{"compound": "ordered Ta0.5Nb0.5N", "space_group": "Pmm2", "method": "PBEsol", "lattice parameter along the a axis [Å]": 2.863, "lattice parameter b [Å]": 2.929, "c lattice constant [Å]": 5.070, "theoretical density [g/cm^3]": 11.79, "average distance from each atom to its closest neighbor [Å]": 2.208}
{"compound": "CsYHgSe3", "space_group": "Cmcm", "method": "r2SCAN", "lattice parameter along the a axis [Å]": 4.273, "lattice parameter b [Å]": 16.15, "c lattice constant [Å]": 11.12, "theoretical density [g/cm^3]": 5.706, "average distance from each atom to its closest neighbor [Å]": 2.855, "shortest Hg–neighbor distance in the first coordination shell [Å]": 2.600, "observed": "a = 4.223, b = 15.839, c = 10.997 Å (153 K, diffraction, on the paper's own axes), density = 5.954 g/cm³ (orthorhombic, single crystal, 153 K, calculated from X-ray cell)"}